DFT results

Compound; Space group; System; experiment; Method; Remark; Result
alpha-silicon nitride; P31c; -; optical gap 5.6 eV (powder, diffuse reflectance edge); PBE0; -; "calculated widest gap near the Fermi level 6.860 eV; calculated gap between filled and empty levels 6.860 eV"
ZrMoSe2Te2; Cm; 2D form, 2L; -; PBE+D3(BJ); -; density of states within about 0.2 eV of the Fermi level 0.479 states/eV per atom
tetrataenite (NiFe); -; -; Fe0.5Ni0.5 (alloy, Fm-3m): saturation moment per atom 1.65 μB (magnetisation); PBE; -; magnetic moment 1.58 μB per atom
TiWN; Cm; -; -; PBEsol; doubtful: it includes the strain energy of another functional's geometry; formation energy -1.13 eV per atom